- LaP2O2N3 (P21/c): HSE06 hybrid DFT theoretical minimum direct band gap 5.31 eV
- GdGe26Si26Bi (R3m): HSEsol (remark: the magnetic order is undecided) largest site-resolved magnetic moment 7.01 Bohr magnetons, Js 0.07 T
- AgZnInSe3 (Cm): r2SCAN+rVV10 theoretical density 5.64 g/cm^3, decomposition energy (negative if stable) 18 meV atom⁻¹, E_coh per atom 3.19 eV/atom
- Cs3Ta2As4O12Cl (P21/m): HSE06 hybrid DFT theoretical band gap 4.51 eV
- Pd2Bi (P63/mmc), (11-20) surface: r2SCAN+rVV10 (remark: perhaps lowered by a distortion) surface formation energy 0.92 J/m2
- ScNi2P2 (I4/mmm), H interstitial: r2SCAN meta-GGA binding energy Eb of one inserted H atom -1.35 eV, relaxation volume of one H interstitial 3.9 Å³, net spin moment change of the simulation cell after inserting one hydrogen atom 0.00 Bohr magnetons
- Bi5Te7 (C2/m), NM calculation: r2SCAN+rVV10 cell volume per atom 42.0 Å³/atom
- NiAl5O9 (Cc): r2SCAN+U theoretical density 4.34 g/cm^3, decomposition energy (negative if stable) 32 meV atom⁻¹
- Ru3B (P-3m1): r2SCAN meta-GGA magnetization M 0.00 μB/atom
- In2Ti2O7 (C2/m): r2SCAN meta-GGA theoretical density 4.82 g/cm^3, decomposition energy (negative if stable) 33 meV atom⁻¹, E_coh per atom 5.72 eV/atom
- CsMg4B3N6 (P21/c): HSE06 hybrid DFT theoretical band gap 3.65 eV
- CaZnPbAs2 (R-3m): rev-vdW-DF2 E_f -0.61 eV/atom
- c-boron nitride: r2SCAN meta-GGA theoretical density 3.50 g/cm^3, E_coh per atom 6.77 eV/atom; vs observed: density = 3.49 g/cm³ (zincblende, ceramic, sintered compact), cohesive energy = 6.76 eV per atom (with the zero-point energy taken out)
- V2Ru (I4/mmm): r2SCAN meta-GGA theoretical density 8.52 g/cm^3, decomposition energy (negative if stable) -10 meV atom⁻¹, E_coh per atom 5.57 eV/atom, density of states at the Fermi energy 0.67 per eV per atom
- NaLaCdTeO6 (Pc): HSEsol theoretical minimum direct band gap 4.46 eV, theoretical band gap with SOC 4.23 eV, theoretical density 6.43 g/cm^3, decomposition energy (negative if stable) 14 meV atom⁻¹
- K2CaSnF6 (Pc): r2SCAN+rVV10 theoretical minimum direct band gap 4.51 eV